DFT results

- cubic Ca6SnO8 in No. 225, under 1.5 GPa pressure: rigid-ion Morse (force field) mean atomic volume 14.2 Å³ per atom
- trigonal Pt3Se4Te2 in No. 164: rVV10 mean atomic volume 23.5 Å³ per atom
- orthorhombic ZnP2 in No. 33: r2SCAN meta-GGA mean atomic volume 19.7 Å³ per atom [experiment: ZnP2 (P41212): volume = 19.99 Å³/atom (diffraction)]
- monoclinic CdGeI4 in No. 10: rVV10 mean atomic volume 36.7 Å³ per atom